Task: estimate the r2SCAN meta-GGA result for ordered Al0.25In0.75Se in Pm-3m, No. 221.
Answer: volume 24 Å³ per atom

Q: What does PBEsol0 give for SnPbSeTe in Pmn21, No. 31?
A: The calculated band gap is 1.4 eV.

Task: estimate the HSE06+D3(BJ) result for As4Se3 in R-3m, No. 166 (pressurized to 6 GPa).
Answer: calculated band gap 0.0 eV

Task: estimate the HSE06+BSE result for Li2SnF6 in P-31m.
Answer: binding energy of the lowest direct exciton 2.427 eV, energy of the lowest bright exciton 5.745 eV and refractive index at 589 nm with excitons 1.534

Task: estimate the optB88-vdW result for LuCuO2 in P63/mmc.
Answer: bulk modulus 122 GPa

Q: What does r2SCAN meta-GGA give for tantalum germanide (TaGe2) in I4/mcm, No. 140?
A: The energy of formation is 0.1 eV per atom.

Task: estimate the HSE06 hybrid DFT result for copper indium aluminum selenide (Cu2InAlSe4) in I-4, No. 82 (ε_biax = +1.5% in the (001) plane, all other strains zero) (remark: without LO-TO splitting).
Answer: top optical phonon 338 cm⁻¹

Task: estimate the r2SCAN meta-GGA result for NbVW in P-3m1 (+5.4% shear strain between [0001] and [1-100]).
Answer: lowest optical phonon at the zone centre (negative if imaginary) 130.6 cm⁻¹

Task: estimate the r2SCAN meta-GGA result for intermetallic Mo2RuNi in P4/mmm, No. 123.
Answer: lattice constant a 3.789 Å, lattice constant c 3.818 Å, density 10.65 g/cm³ and mean distance to the nearest neighbour 2.680 Å

Task: estimate the PET-OMAD-S (machine-learned potential) result for TiNbCu3Al3 in P4mm.
Answer: bulk modulus 121 GPa

Q: What does GGA-PBEsol give for SnSi4Ge2C in Cm, No. 8 (ε_biax = -4.5% in the (001) plane, all other strains zero) (remark: without LO-TO splitting)?
A: The top optical phonon is 802 cm⁻¹.

Task: estimate the HSE06 hybrid DFT result for CdPbSTe in Pmm2, No. 25.
Answer: volume 30 Å³ per atom

When CaGeO3 (Pnma) is measured, the volume is 10.32 Å³/atom (diffraction).
Q: What does GGA-PBEsol give for CaGeO3 in Cmcm, No. 63?
A: The volume is 10 Å³ per atom.

Q: What does optB86b-vdW+SOC give for manganese cobalt telluride (MnCoTe) in F-43m, No. 216?
A: The net moment is 1.3 μB per atom.

Task: estimate the r2SCAN meta-GGA result for Pb3SiGe4 in Amm2.
Answer: density of states within about 0.2 eV of the Fermi level 0.149 states/eV per atom

Q: What does GGA-PBEsol give for Co4Sb4TeSe3 in R3, No. 146?
A: The elastic Debye temperature is 393.0 K.